Experiment gives Sb2SeTe2 (R-3m) a volume of 30.32 Å³/atom (302 K, diffraction). Sb2SeTe2 (space group P-1) was studied in r2SCAN+D3(BJ), where its V/N equals 30.9 Å³ per atom.

the (110) monoclinic Zr₃TiMo₂N₆ surface (space group C2/m, #12) (8.9-Å-thick slab) was studied in HSE06 hybrid DFT, where its DOS near EF (about ±0.2 eV) equals 0.192 states/eV per atom.